BaCu4As2 (R-3m): calculated and measured properties

Lattice constant a. Calculations give 4.147 Å with PBEsol and 4.188 Å with r2SCAN. In the lab it is 4.234 Å (diffraction).

Lattice constant c. Calculations give 24.72 Å with r2SCAN and 24.43 Å with PBEsol. Measurements give 24.475 Å (diffraction).

Volume. Calculations give 17.88 Å³/atom with r2SCAN, 17.4 Å³/atom with PET-OMAD-S (machine-learned potential), 17.51 Å³/atom with AM05, 18.18 Å³/atom with PET-OMat-S (machine-learned potential), 17.32 Å³/atom with PBEsol, 17.45 Å³/atom with OFR2, 18.24 Å³/atom with HSE06, 16.87 Å³/atom with LDA, 17.6 Å³/atom with r2SCAN+rVV10 and 17.95 Å³/atom with rev-vdW-DF2. In the lab it is 18.09 Å³/atom (diffraction).